We ran DFT-LDA on WNi₆In [#123] and found that its average volume per atom is 11.7 Å^3/atom.
When Cu₂ZnSnSe₄ [#111] is calculated with r²SCAN, the average volume per atom is 23.1 Å^3/atom. When Cu2ZnSnSe4 (I-42m) is measured, the volume is 22.93 Å³/atom (diffraction).